## ScTe [P63/mmc], +1.5% uniaxial strain along [11-20]
PET-OMAD-S (machine-learned potential) results
mean atomic volume: 24.4 Å3/atom
experiment: unstrained ScTe (P63/mmc): volume 24.71 Å³/atom (293 K, diffraction)

## rhombohedral Ni3Pd [R-3m, rhombohedral]
vdW-DF results
net magnetization: 0.56 μB per atom
experiment: Ni0.75Pd0.25 (alloy, Fm-3m): saturation moment per atom 0.59 μB

## ZnSnO3 [R32]
DFT-PBEsol results
mean atomic volume: 11.4 Å3/atom

## In2SeS [P-6m2]
hybrid DFT (HSE06) results
computed band-gap energy: 1.04 eV

## LaAuCoGe2 [I-4m2]
DFT (r2SCAN) results
net magnetization: 0.34 μB per atom

## trigonal Bi3Ga2InN6 [P3m1, trigonal]
PET-OMAD-S (machine-learned potential) results
mean atomic volume: 16.1 Å3/atom

## CuPt-ordered In0.5Al0.5P [R3m, rhombohedral], under uniaxial strain of +2.25% in the [11-20] direction, other dimensions fixed
DFT-PBE results
total energy per atom referenced to zero strain: 4.532 meV atom⁻¹
σ (uniaxial, tension positive): 2.707 GPa

## rock-salt silicon carbide
DFT (r2SCAN) results
remark: doubtful: it includes the strain energy of another functional's geometry
ΔE (vs. P3m1 phase): 834.1 meV atom⁻¹

## tetragonal O6Pb2SnTi [P4/mmm, tetragonal]
DFT (r2SCAN) results
remark: doubtful
mh* (harmonic average over directions): 0.535 mₑ

## ordered HfS0.5Se1.5, isolated sheet
DFT (r2SCAN) results
remark: doubtful
CBM effective mass: 0.39 mₑ

## trigonal C6Si5Ta [P3m1, trigonal], biaxially strained by +2% in the (0001) plane
r²SCAN+rVV10 results
computed band-gap energy: 0.00 eV

## cubic AgCd [Pm-3m, cubic], using the MgAg cell parameters
DFT-PBE results
bulk modulus K: 99 GPa

## Mo3S4Te2, isolated sheet
PBE0@PBE results
remark: doubtful
electron affinity (EA): 2.70 eV

## orthorhombic Na2Si2O5 (sodium disilicate) [Ccc2, orthorhombic], +1% (001) biaxial strain, out-of-plane dimension fixed
MACE-MPA-0 (machine-learned potential) results
total energy per atom referenced to zero strain: 1.452 meV atom⁻¹
average in-plane stress (σxx + σyy)/2 (tensile > 0): 1.587 GPa

## rhombohedral ordered Sc0.8In0.2N [R-3m, rhombohedral], biaxially strained by -1.5% in the (0001) plane
PET-MAD-S 1.6 (machine-learned potential) results
total energy per atom referenced to zero strain: 7.822 meV atom⁻¹
average in-plane stress (σxx + σyy)/2 (tensile > 0): -7.478 GPa

## hexagonal MoN6Nb2Ta2V [P-6, hexagonal]
DFT (r2SCAN) results
cell parameter a: 5.156 Å
c-axis lattice parameter: 5.729 Å
volumetric mass density: 9.803 g/cm3
mean NN distance: 2.058 Å
shortest bond length from Nb to its first coordination sphere: 2.148 Å
maximum first-shell Nb–neighbour separation r_max: 2.167 Å